Computed values

Formula	Symmetry	Case	observed	Theory	Remark	Result
In2PdZr	-	(001)-oriented film, thickness ≈ 10 Å, indices referred to the ordered cell	-	PBEsol	-	N(E) within ~0.2 eV of E_F 0.650 states/eV per atom
Br2Cl4Rb2Zr(010)	C2/m	14.5 Å slab	bulk Br2Cl4Rb2Zr (alloy, Fm-3m): optical gap 3.78 eV (optical band gap)	PBEsol	-	calculated E_g 3.18 eV
PdNi2B	Cmcm	(001) surface, 6.6 Å film	-	HSE06	-	workfunction 4.24 eV
Sn5Sr	Immm	-	-	PBEsol	-	min. optical phonon freq. at Γ (imag. as negative) 45.74 cm-1
FeGaZr4	P4/mcc	-	-	PBEsol	-	N(E) within ~0.4 eV of E_F 1.260 states/eV per atom; Hill shear modulus 19.33 GPa; modulus of elasticity (Hill average) 54.86 GPa; elastic stiffness constant C11 169.7 GPa; elastic stiffness constant C12 107.1 GPa; elastic stiffness constant C13 80.56 GPa
CuPd2Sn4(10-11)	R-3m	11.0 Å slab	-	HSEsol	doubtful: it includes the strain energy of another functional's geometry	surface energy σ 0.81 J/m^2
Al3CoNi3Pt(110)	P4mm	4.0 Å slab	-	r2SCAN+rVV10	doubtful: it includes the strain energy of another functional's geometry	surface energy σ 2.24 J/m^2
Ca2Cu4Ga2La(110)	C2/m	7.8 Å slab	-	r2SCAN	-	surface energy σ 1.10 J/m^2
Co7Cu3	Amm2	-	-	r2SCAN	-	formation enthalpy 0.09 eV/atom
AlGaS3	Pnma	point defect Li_{i} (q = 0), 40 atoms per supercell, pure elements as reference	-	SCAN	doubtful: it includes the strain energy of another functional's geometry	E_form -0.34 eV
LiN3(11-20)	R-3m	4.9 Å slab	-	MACE-MPA-0 (machine-learned potential)	-	surface energy σ 0.31 J/m^2
MgSnYb	P31m	point defect Ga_{Sn} (next to 3 Mg and 6 Yb), 1/9 substitution	-	r2SCAN	doubtful	substitution energy E_sub 0.49 eV
HfO4Sn	I-4m2	point defect In_{Hf}, 1/5 substitution	-	WC	-	net spin magnetization integrated over the cell 1 μ_B; maximum spin magnetic moment on a single atom 0.173 μ_B
Cu3BiS4	Pmn21	(110) surface, 9.9 Å film	-	r2SCAN	-	surface energy σ 0.29 J/m^2
MgZn7S4Se4	P1	-	-	LDA	-	calculated maximum gap around the Fermi energy 1.418 eV; calculated ε(lowest unoccupied) − ε(highest occupied) 1.418 eV
double perovskite In2MnNiO6(010)	-	5.3 Å slab	-	r2SCAN	doubtful: the result may have an error that comes from the set-up or the analysis	maximum spin magnetic moment on a single atom 2.613 μ_B